Computed values

According to DFT-PBEsol, Hf4AlAsN2 in P-6m2 has a calculated band gap of 0.00 eV.
At the HISS level, Ta4Al in I4/m, no. 87 shows a calculated band gap of 0.00 eV.
At the hybrid DFT (HSE06) level, PtTeBr2 in P21/m, no. 11 shows a calculated band gap of 1.69 eV.
At the hybrid DFT (HSE06) level, ordered PbZn1.5Cd0.5O3 in C2, no. 5 shows a calculated band gap of 2.48 eV.
According to HSEsol+SOC, LaMoN2 in P4/mmm, no. 123 has a calculated band gap of 0.00 eV.
According to BEEF-vdW, Sc2ZrN in Immm, no. 71 has a calculated band gap of 0.00 eV.
At the hybrid DFT (HSE06) level, Cs3TaO2S2 in Imm2, no. 44 shows a calculated band gap of 4.01 eV.
According to DFT (r2SCAN), Rb2TeO3 in P321 (-1.5% biaxial strain in the (0001) plane) has a calculated band gap of 3.89 eV.
According to LDA (VWN), AuNi7 in Fm-3m, no. 225 has a calculated band gap of 0.00 eV.
According to optB88-vdW, In2GaNAs2 in Imm2 has a calculated band gap of 0.00 eV.
According to hybrid DFT (HSE06), ordered Si0.25Ge0.75 in R-3m, no. 166 has a calculated band gap of 0.93 eV.
At the hybrid DFT (HSE06) level, Mg2Sc6NO in Fm-3m, no. 225 shows a calculated band gap of 0.00 eV.
According to CAM-B3LYP, InBiSb2O6 in Pc has a calculated band gap of 6.35 eV.
According to PBEsol+D3(BJ), InGaS3 in Cmc21, no. 36 (under biaxial strain of +1.5% in the (010) plane, other dimensions fixed) has a calculated band gap of 1.51 eV. Experiment gives unstrained InGaS3 (P61) a band gap of 2.73 eV (imaging spectroscopic ellipsometry).
According to hybrid DFT (HSE06), LuWN3 in Pm has a calculated band gap of 1.61 eV.
According to hybrid DFT (HSE06), ordered In0.25Ga0.5Al0.25As in Pmm2, no. 25 has a calculated band gap of 1.29 eV.
According to hybrid DFT (HSE06), Hf3Rh6Zn2Ga in Immm, no. 71 (15 GPa) has a calculated band gap of 0.00 eV.
According to PBEsol+DMFT, TiTaAlC in P63mc has a calculated band gap of 0.00 eV.
At the hybrid DFT (HSE06) level, YSc2In2N5 in R-3m (-2.25% biaxial strain in the (0001) plane) shows a calculated band gap of 2.23 eV.
According to HSEsol, SbBP2 in P3m1, no. 156 has a calculated band gap of 0.00 eV.
At the hybrid DFT (HSE06) level, ordered GeTeS0.25Se0.75 in Cm, no. 8 shows a calculated band gap of 0.00 eV.
At the hybrid DFT (HSE06) level, CsTlO2 in R-3m shows a calculated band gap of 2.09 eV.
At the AM05 level, CdIn4P4Se in R3m, no. 160 (under +2.4% shear between [1-100] and [11-20]) shows a calculated band gap of 0.37 eV.
According to HISS, ordered Sn0.5Ge0.5As in Cm, no. 8 has a calculated band gap of 0.93 eV.